formula; space group; case; theory; remark; result; experiment
Ge5C7; P3m1; -3% biaxial strain in the (0001) plane; GFN1-xTB (tight binding); -; "density of states within about 0.4 eV of the Fermi level 0.184 states/eV per atom; energy relative to the unstrained cell 28.46 meV/atom; mean in-plane stress, positive in tension -14.05 GPa"; -
LaIr3; R-3m; +3% uniaxial strain along [1-100]; r2SCAN; -; volume 18.8 Å³ per atom; -
Sn2Au3Co3; R3m; -; PBEsol; doubtful: it includes the strain energy of another functional's geometry; formation energy 0.15 eV per atom; -
BaPCl; Cc; -2% biaxial strain in the (001) plane; r2SCAN; -; "lattice constant a 9.260 Å; lattice constant b 4.742 Å; lattice constant c 9.379 Å; density 3.698 g/cm³; mean distance to the nearest neighbour 2.558 Å; shortest distance from Cl to its first shell of neighbours 2.249 Å"; -
SiGe; Ama2; -1% uniaxial strain along [010]; PBE; -; volume 22.4 Å³ per atom; -
CSi7; Amm2; -1% uniaxial strain along [010]; AM05; -; density of states within about 0.2 eV of the Fermi level 0.102 states/eV per atom; -
ZrHfS4; -; sheet; r²SCAN+rVV10; -; electron affinity 5.20 eV; -
PbGe7; P3m1; -; PBE; -; bulk modulus 51 GPa; -
cubic strontium titanate; Pm-3m; -1.5% biaxial strain in the (001) plane; PBE; without LO-TO splitting; highest zone-center phonon 542 cm⁻¹; unstrained SrTiO3 (cubic perovskite, Pm-3m): highest zone-centre phonon = 546 cm⁻¹ (earlier experimental reports)
CoCuSr4N4; C2/m; +1% biaxial strain in the (001) plane; PET-MAD-S 1.6 (machine-learned potential); -; "energy relative to the unstrained cell 1.498 meV/atom; mean in-plane stress, positive in tension 1.304 GPa"; -
w-aluminum nitride; -; +0.8% uniaxial strain along [0001]; PBE; -; electron effective mass 0.29 electron masses; -
TiV3O6; R3; +1% biaxial strain in the (0001) plane; PBEsol; -; "lattice constant a 4.937 Å; lattice constant c 13.89 Å; density 5.040 g/cm³; mean distance to the nearest neighbour 1.956 Å; shortest distance from Ti to its first shell of neighbours 1.943 Å; longest distance from Ti to its first shell of neighbours 2.061 Å"; -
Pt; Fm-3m; -; PBE; -; "elastic constant C44 65.92 GPa; Poisson's ratio (Hill average) 0.396; longitudinal speed of sound in a polycrystal 3.957 km/s; transverse speed of sound in a polycrystal 1.644 km/s; elastic Debye temperature 221.5 K"; C44 = 76.5 GPa (fcc), Poisson's ratio = 0.38 (fcc, commercial purity), longitudinal speed of sound = 4.15 km/s, transverse speed of sound = 1730 m/s (293 K), Debye temperature = 240 K (calorimetric, low-temperature limit)
SnRu2Ba3O9; Cmmm; -; PBE; doubtful; largest spin moment on one atom 1.133 μB; -
Fe2Co; Fmmm; +1.5% biaxial strain in the (010) plane; LDA; -; "density of states within about 0.2 eV of the Fermi level 1.052 states/eV per atom; mean Fermi velocity 3.079 10⁵ m/s; spin polarisation near the Fermi level -27.76 %; largest spin moment on one atom 2.374 μB"; -
Cd4HgS5; R3m; -; Stillinger-Weber (force field); -; bulk modulus 62 GPa; -
Ge2V2Te5; P-3m1; P-3m1 order with 29% unlike pairs; PBEsol; -; largest spin moment on one atom 2.000 μB; -
zinc germanium nitride (ZnGeN2); R3m; at 10 GPa; PET-OMat-S (machine-learned potential); -; volume 11.2 Å³ per atom; ZnGeN2 (Pna21) at ambient pressure: volume = 11.40 Å³/atom (diffraction)
ZnSn7O8; Pmm2; -1.5% biaxial strain in the (001) plane; r²SCAN+D3(BJ); doubtful; energy relative to the unstrained cell 5.021 meV/atom; -
hafnium germanate (HfGeO4); P21212; -; PBEsol; -; electron effective mass 0.44 electron masses; -
orthorhombic germanium selenide; -; +1% biaxial strain in the (100) plane; rVV10; -; "longest distance from Ge to its first shell of neighbours 2.649 Å; strain normal to the (100) plane -0.509 %"; -
TiSn2S3Se3; -; sheet; PBE; doubtful: the gap is so narrow that the bands may be crossed or inverted; computed band gap 0.08 eV; -
SnGe2O6; C222; -; PBE; doubtful: it includes the strain energy of another functional's geometry; formation energy -1.40 eV per atom; -
Re3Te2Se2Br; -; sheet; PBE; -; computed band gap 0.90 eV; -